Formula & Space group & System & Method & Result & lab value \\
\hline
Na3Fe5O9 & C2/c & - & r²SCAN+U & bulk modulus 95 GPa & - \\
ScPtSn & P-62c & - & r2SCAN & bulk modulus 130 GPa & - \\
Zr2IrZn & P21/m & (100) surface & r2SCAN & surface energy 1.6 J/m² & - \\
Ag2ZnSiS4 & Pc & - & r²SCAN+rVV10 & density 4.42 g/cm³; energy above competing phases -12 meV/atom; cohesive energy 3.73 eV/atom & density 4.366 g/cm³ (monoclinic, calculated from X-ray cell) \\
tetragonal potassium azide & - & - & r²SCAN+rVV10 & electrons' least distance to the next band, among the states near their edge 0.05 eV; electron mass in the lightest direction 1.04 mₑ; electron mass in the heaviest direction 2.07 mₑ; distance from the electrons' edge to the other spin's 0.00 eV; electrons' distance to the next band at their edge 0.06 eV; holes' least distance to the next band, among the states near their edge 0.26 eV & - \\
perovskite neodymium manganite & - & - & r2SCAN & volume 12 Å³ per atom & volume 11.95 Å³/atom (diffraction) \\
Ru2TaGe & I4/mmm & (301) surface & r²SCAN+rVV10 & surface energy 1.9 J/m² & - \\
MoSb2O6 & P-1 & - & HSE06 & theoretical least direct gap 2.40 eV; theoretical band gap with spin-orbit coupling 2.40 eV & - \\